[LDA] MnIn2TiO6 in P-6m2, Sn substituting for In, 1 in 6: a-axis lattice constant = 3.338 Å, unit-cell edge length c = 11.99 Å, avg. dopant–NN distance (6 neighbors) = 2.426 Å, relative change in volume per atom = 1.818 %
[PBE] SiGeN2O in P21, In substituting for Ge, 1 in 6: a-axis lattice constant = 5.486 Å, unit-cell parameter b = 5.077 Å, unit-cell edge length c = 5.510 Å, avg. dopant–NN distance (4 neighbors) = 2.083 Å, relative change in volume per atom = 3.536 %
[PBEsol] Ti2PtNiSi2 in Pmn21: a-axis lattice constant = 3.703 Å, unit-cell parameter b = 6.197 Å, unit-cell edge length c = 7.176 Å
[r²SCAN] wurtzite AlAs, Si atom occupying an As lattice site, 1-in-24 replacement: a-axis lattice constant = 4.006 Å, unit-cell edge length c = 6.595 Å, avg. dopant–NN distance (4 neighbors) = 2.424 Å, relative change in volume per atom = 0.154 %
[PBE] NiPt, (110) thin film, slab thickness ca. 8 Å, Miller indices {100} referred to the underlying cubic lattice: a-axis lattice constant = 3.624 Å, unit-cell parameter b = 3.845 Å, mean nearest-neighbour (NN) spacing = 2.593 Å, height difference Δz between the highest and lowest atoms = 5.699 Å
[PBEsol] Li2AuGa in F-43m: a-axis lattice constant = 6.173 Å [experimental value: a = 6.188 Å (diffraction)]
[PBEsol] orthorhombic Ni5AuZn6 in Pmmm, Co atom occupying a Ni lattice site (next to 4 Ni and 8 Zn), 1-in-10 replacement: a-axis lattice constant = 3.336 Å, unit-cell parameter b = 5.386 Å, unit-cell edge length c = 8.082 Å, avg. dopant–NN distance (12 neighbors) = 2.547 Å, relative change in volume per atom = -0.126 %
[PBEsol] rhombohedral Mg4GaBi in R-3m: a-axis lattice constant = 4.666 Å, unit-cell edge length c = 23.63 Å
[PBEsol] cubic Pd in Fm-3m: a-axis lattice constant = 3.873 Å, crystal density = 12.17 g/cm3, mean nearest-neighbour (NN) spacing = 2.738 Å, shortest interatomic distance = 2.738 Å [experimental value: a = 3.89 Å (cubic), density 12.02 g/cm³ (cubic, 293 K)]
[PBEsol] hexagonal Ru3Pt in P-6m2, Ag atom occupying a Ru lattice site (site 3 of 4), 16.7% Ag doping, -1% biaxial strain in the (0001) plane: a-axis lattice constant = 2.680 Å, unit-cell edge length c = 17.95 Å, avg. dopant–NN distance (12 neighbors) = 2.772 Å, relative change in volume per atom = 2.756 %
[PBE] monoclinic IrPd2NiGe2 in P21/m: a-axis lattice constant = 6.402 Å, unit-cell parameter b = 3.766 Å, unit-cell edge length c = 7.436 Å, crystal density = 11.28 g/cm3, mean nearest-neighbour (NN) spacing = 2.417 Å, conventional unit cell angle β = 90.04 °
[PBE+D3(BJ)] tetragonal RuPd4AlI2 in I4/mmm: a-axis lattice constant = 3.904 Å, unit-cell edge length c = 20.61 Å, crystal density = 8.536 g/cm3, mean nearest-neighbour (NN) spacing = 2.707 Å, average spacing between neighboring layers = 10.31 Å
[LDA] orthorhombic MnCoSi in Pnma: a-axis lattice constant = 5.512 Å, unit-cell parameter b = 3.548 Å, unit-cell edge length c = 6.671 Å, crystal density = 7.228 g/cm3, mean nearest-neighbour (NN) spacing = 2.270 Å, shortest interatomic distance = 2.201 Å [experimental value: a = 5.863, b = 3.689, c = 6.859 Å (polycrystal, 295 K, X-ray diffraction, on the paper's own axes)]
[PBE] tetragonal WSi2 in I4/mmm: a-axis lattice constant = 3.231 Å, unit-cell edge length c = 7.877 Å [experimental value: a = 3.21, c = 7.88 Å (tetragonal)]
[PBEsol] body-centered tetragonal ZnO, N atom occupying an O lattice site, 1-in-16 replacement: a-axis lattice constant = 5.498 Å, unit-cell edge length c = 3.257 Å, avg. dopant–NN distance (4 neighbors) = 1.928 Å, relative change in volume per atom = -0.188 %
[PBE] Hf2InC MAX phase in P63/mmc, under +1.5% of biaxial strain in the (0001) plane (on the ordered crystal's own axes): a-axis lattice constant = 3.374 Å, unit-cell edge length c = 14.77 Å [experimental value: unstrained Hf2InC (P63/mmc): a = 3.31 Å (powder, X-ray diffraction)]